DFT results

crystal; symmetry; case; experiment; theory; remark; result
rhombohedral LaMn₃C (lanthanum manganese carbide); R3̄m, #166; -; -; DFT (r2SCAN); -; magnetization M 0.00 μB/atom
rhombohedral La-Fe-Ru compound La₄Fe₃Ru; R3̄m, #166; -; -; DFT (r2SCAN); -; E_form 0.06 eV per atom
TaN2; C2/m; -; -; DFT (r2SCAN); -; E_form -1.08 eV per atom
tetragonal SrSnO₂ (strontium tin oxide); P4/nmm, #129; -; -; DFT (r2SCAN); -; magnetization M 0.00 μB/atom
orthorhombic Co₃Si₅ (cobalt silicide); Cmcm, #63; -; -; DFT (r2SCAN); -; volume per atom 11.9 Å3/atom
hexagonal Ta₄MnC₃ (tantalum manganese carbide); P6₃/mmc, #194; (0001) surface; -; DFT (r2SCAN); -; surface energy per unit area 1.77 J m⁻²
rock-salt LaP; Fm-3m; -; volume 27.18 Å³/atom (diffraction); hybrid DFT (HSE06); -; volume per atom 27.7 Å3/atom
rhombohedral Ac₂FeAlO₆ (actinium iron aluminum oxide); R3̄, #148; -; -; r²SCAN+U; -; magnetization M 0.00 μB/atom
orthorhombic Ti-Rh-Bi compound TiRhBi₃; Cmmm, #65; -; -; r²SCAN+rVV10; -; bulk modulus B_0 50 GPa
Sc2MnCo3; P63/mmc; -; -; r²SCAN+rVV10; -; volume per atom 14.2 Å3/atom
triclinic NaTi₂Ge₂NOF₁₈; P1, #1; -; -; DFT (r2SCAN); -; magnetization M 0.00 μB/atom
orthorhombic AgC₂Sb; Immm, #71; -; -; r²SCAN+rVV10; -; magnetization M 0.00 μB/atom
orthorhombic HfMoMnCo₃Zn₂; Pmm2, #25; -; -; DFT (r2SCAN); -; "largest atom-resolved magnetic moment 3.11 Bohr magnetons; magnetic polarization J 0.15 T; absolute value of the spin polarization at E_F 41 %; magnetic energy difference ΔE = E_other − E_FM (lowest-energy other order) -64.8 meV per magnetic atom"
tetragonal LiMnAs (lithium manganese arsenide); P4/nmm, #129; -; Néel temperature 373.8 K (by neutron diffraction, on a powder); HSE06 fit to orders, Monte Carlo; classical, and 850 K with the quantum factor; T_N (HSE06, fit to magnetic configurations) 590 K
cubic Ti₇WCo₁₆Si₈ (titanium tungsten cobalt silicide); Fm3̄m, #225; -; -; DFT (r2SCAN); -; "G-modulus 116 GPa; Young's modulus 296 GPa"
monoclinic SrInGaO₄ (strontium indium gallium oxide); P2/c, #13; -; -; DFT (r2SCAN); -; magnetization M 0.00 μB/atom